Simulation summary

orthorhombic W2Cr3Si (space group Amm2) by DFT (PBEsol) => bulk modulus B_0 271 GPa
monoclinic CsLiCdO2 (space group C2/m) by N12 (remark: doubtful) => directionally averaged hole effective mass (harmonic mean) 2.768 m₀
tetragonal ScZnIn2 (space group P4/mmm) by WC (remark: without LO-TO splitting) => highest optical phonon frequency at Γ 241 cm-1
orthorhombic PbLaAgSeTe2 (space group Cmcm) by HSE06 hybrid DFT => theoretical smallest direct gap 1.766 eV
orthorhombic SO2 (space group Aea2) by AFQMC => atomization energy per atom 3.904 eV per atom
orthorhombic Ba3CaSbTe2Cl (space group Immm) by mBEEF (remark: doubtful: the cell and its end members may not have kept one structure) => excess enthalpy over a mechanical mixture of I4/mmm Ba4SbTe2Cl and I4/mmm Ca4SbTe2Cl 41.28 meV atom⁻¹
tetragonal AgZn2BO4 (space group I-42m) by HSE06 hybrid DFT => electron effective mass m* 0.33 m₀
LiMgPtP (space group F-43m) by RPA@r²SCAN (remark: doubtful: it includes the strain energy of another functional's geometry) => formation enthalpy -0.56 eV per atom
Ru2CuAl3 (space group Amm2) by r2SCAN meta-GGA => N(E) within ~0.2 eV of E_F 0.398 states/eV per atom, polarization-averaged intraband plasma energy 4.503 eV, (ρλ)_avg over directions 13.42 10⁻¹⁶ Ω m²
MoSi2-type Ti2Pd (space group I4/mmm), -1.5% uniaxial deformation along [100] by HSE06 hybrid DFT => minimum optical phonon frequency ω_min at the Γ point (imaginary modes negative) 149.9 cm-1
orthorhombic Ca3ZnO4 (space group Cmmm) by HSE06 hybrid DFT => theoretical band gap E_g 4.66 eV
orthorhombic NbAl2 (space group Cmmm) by PET-OMat-S (machine-learned potential) => minimum optical phonon frequency ω_min at the Γ point (imaginary modes negative) 163.9 cm-1
trigonal In4Ga2P3As3 (space group P3m1), under an applied pressure of 2 GPa by evGW0@r²SCAN => theoretical smallest direct gap 1.007 eV
rhombohedral LuTaC2 (space group R-3m) by PET-OMat-S (machine-learned potential) (remark: without LO-TO splitting) => highest optical phonon frequency at Γ 682 cm-1
tetragonal Sc2NiAg (space group P4/mmm) by SevenNet-0 (machine-learned potential) => bulk modulus B_0 84 GPa
InGaAlBP4 (space group I-4) by r²SCAN+D3(BJ) => relative permittivity ε_r (electronic contribution, averaged over directions) 9.469, directionally averaged long-wavelength refractive index 3.077
Ti3RhAl3Sn2 (space group P-62m) by DFT (PBEsol) => second-order elastic constant C33 162.5 GPa, second-order elastic constant C44 62.36 GPa, polycrystalline Poisson's ratio ν (Hill average) 0.346, aggregate compressional wave velocity V_P 5.239 km/s, transverse elastic wave velocity in the polycrystal 2.545 km/s, Debye temperature from elastic constants 328.7 K
tetragonal MoNi3Zn2 (space group P4/mmm) by DFT (PBEsol) => minimum optical phonon frequency ω_min at the Γ point (imaginary modes negative) 108.2 cm-1
rhombohedral In2Al5Sb4As3 (space group R3m), under an applied pressure of 3 GPa by GW (G0W0@PBEsol) => theoretical smallest direct gap 1.270 eV
NiAs-type RhBi by r2SCAN meta-GGA => average volume per atom 21.0 Å3/atom; vs experiment: volume 20.55 Å³/atom (diffraction)
rhombohedral COSe (space group R3m) by PBEsol+D3 (remark: doubtful: it relaxed to a cell whose proportions differ from the given one's by over 8%; without LO-TO splitting) => highest optical phonon frequency at Γ 1959 cm-1
tetragonal Ti2Ga (space group I4/mmm) by N12 => N(E) within ~0.2 eV of E_F 0.895 states/eV per atom, Fermi-surface average of v_F 2.576 10⁵ m/s
monoclinic Sc2AlN3 (space group C2/m) by HSE06 hybrid DFT => theoretical smallest direct gap 2.416 eV
BaAlAs2O8 (space group P-3m1), on the lattice of BaAlP2O8 by SCAN+rVV10 => N(E) within ~0.4 eV of E_F 0.520 states/eV per atom